Calculated properties

crystal  symmetry  system  experimental value  theory  result
YNbB4  Pbam  -  -  phonons alone in r2SCAN, at 300 K  conduction-electron mean free path at 300 K calculated with r2SCAN plus any correction for spin-orbit interaction 12.0 nm; resistivity due to phonon scattering at 300 K, calculated with the r2SCAN functional and any correction for spin-orbit interaction 44.82 μΩ-cm
Ca1 I3 Na1  R-3  -  -  G0W0@r2SCAN (with r2SCAN's spin-orbit coupling added)  computed smallest direct gap from G0W0 with spin-orbit coupling 5.91 eV; computed Eg,dir − Eg (G0W0+SOC) 0.00 eV
As2 Ge1 Mn1  I-42d  -  -  r2SCAN+rVV10  average volume per atom 23.1 Å^3/atom
Ba1 Mn3 O4  Pmmm  -  -  r2SCAN+U  maximum atomic magnetic moment μ_max 4.20 μB; magnetisation μ0M 0.00 T; energy change from FM to the most stable non-FM ordering -77 meV per magnetic atom
Al1 B1 N2  I-42d  temperature: 300, grain: 20, mass of: B, mass: 27.0  -  Boltzmann equation in r2SCAN, with B's mass set to 27  r2SCAN Boltzmann-transport lattice thermal conductivity κ_lat at 300 K, averaged over x, y and z, with the mass of one element artificially changed 85.19 W/m·K; largest principal value of the r2SCAN BTE lattice thermal conductivity tensor at 300 K with the mass of one element artificially altered 90.93 W/m·K; lowest directional κL at 300 K (r2SCAN, phonon BTE, mass of one element altered) 73.69 W/m·K; ratio of maximum to minimum directional lattice thermal conductivity at 300 K from the Boltzmann transport equation with r2SCAN and an altered atomic mass for one element 1.23; κ_lat (avg., isotopically pure, 300 K, r2SCAN-BTE, mass of one element modified) 93.49 W/m·K; mean fractional linewidth ⟨Γ/ω⟩ at T = 300 K from the phonon BTE (r2SCAN, one element assigned a different mass) 0.33 %
As2 S1 Te2  R-3m  -  -  r2SCAN+rVV10  total magnetic moment per atom 0.00 Bohr magnetons per atom
Ca1 Nb2 O4  Pbcm  -  -  r2SCAN+rVV10 with independent particles and HSE06's gap, at 589 nm  refractive-index anisotropy Δn at 589 nm (when below the direct energy gap) 1.270; real part of the refractive index at 589 nm (provided the direct gap exceeds the photon energy) 3.10
Li2NiCuH6  Fm-3m  -  -  r2SCAN meta-GGA  ΔEf -0.21 eV per atom
marcasite FeTe2  Pnnm  (010) surface, no spin  -  r2SCAN meta-GGA  γ_surf 0.95 J m⁻²
Ag1 Ge1 Sb1 Se3  Cc  -  -  r2SCAN meta-GGA  computed bandgap 0.97 eV
H4 Li4 Ni1  P4_2/n  -  -  r2SCAN meta-GGA  total magnetic moment per atom 0.00 Bohr magnetons per atom
S3 Y2  Fddd  -  S3 Y2 (P21/m): volume 23.57 Å³/atom (293 K, diffraction)  r2SCAN+rVV10  average volume per atom 25.7 Å^3/atom
N4 Sc1 Zr4  I4/m  -  -  linear response in r2SCAN  electron-phonon mass enhancement parameter λ 0.73
Ge1 Sb4 Si1 Zn2  I-4  -  -  HSE06 hybrid DFT  total magnetic moment per atom 0.00 Bohr magnetons per atom
Mo1 N3 Ta2  P-62m  (11-21) slab  -  r2SCAN meta-GGA  γ_surf 2.50 J m⁻²
Be5 F12 Li1 N1 O1  P1  -  -  BSE on r2SCAN  nitrogen K-edge XANES linear dichroic signal 26.11 Mb; BSE depth of the lowest-energy N K-edge XAS peak below the CBM 9.4 eV
B2 O3  Imm2  -  B2 O3 (amorphous, vitreous): formation enthalpy -1254.5 kJ/mol (298 K)  HSE06 hybrid DFT  ΔEf -2.42 eV per atom
Bi9Te  R3m  -  -  r2SCAN+rVV10  average interband ε2 from 800 to 2500 nm 75.1; mean absorption cross section per unit volume of a small sphere in water at wavelengths from 700 to 1350 nm 1.7 μm² per μm³; mean absorption cross section per unit volume of a small sphere in water at wavelengths from 400 to 700 nm 6.9 μm² per μm³
β-Si3N4  -  -  density 3200 kg/m³ (β); Si3N4 (cubic spinel, Fd-3m): band gap 4.8 eV (powder, soft X-ray absorption and emission spectroscopy)  HSE06 hybrid DFT  computed smallest direct gap 6.03 eV; theoretical density 3.21 g/cm³; signed distance to the hull of all other phases (positive above) -511 meV atom⁻¹
Ba2 O6 Pb1 Sb1  R-3  -  -  r2SCAN+rVV10  a-axis plasma frequency 2.86 eV; plasma frequency along the b axis 2.86 eV; Drude plasma frequency for E ∥ c 2.87 eV; maximum plasma frequency over all directions 2.87 eV
AlB2-type ScB2  -  -  Young's modulus 480 GPa (experiment quoted from Levchenko et al.)  r2SCAN meta-GGA  G 204.1 GPa; Young's modulus 455 GPa
Co8 Fe3 Ge1 Mn4  Pm-3m  -  -  r2SCAN meta-GGA  G 121 GPa; Young's modulus 304 GPa
calcite LuBO3  R-3c  -  -  r2SCAN meta-GGA  ΔEf -3.32 eV per atom
PtSnS4  P2/m  -  -  r2SCAN+rVV10  G 28 GPa; Young's modulus 68 GPa